First-principles data

| Compound | Symmetry | System | Method | Volume [Å3/atom] | lab value |
|---|---|---|---|---|---|
| tetragonal Al$_{2}$InNAs$_{2}$ | I-4m2, no. 119 | - | PBE | 20 | - |
| tetragonal ordered Sn$_{0.5}$Ge$_{0.25}$Si$_{0.25}$ | P-4m2, no. 115 | +2% uniaxial strain along [001] | LDA | 27 | - |
| tetragonal AgAl | P4/nmm, no. 129 | - | PBE | 17 | AgAl (R-3m): volume = 17.18 Å³/atom (diffraction) |
| cubic Zn$_{3}$V | Pm-3m, no. 221 | at 4 GPa | PBEsol | 13 | Zn3V (Pm-3m) at ambient pressure: volume = 14.24 Å³/atom (diffraction) |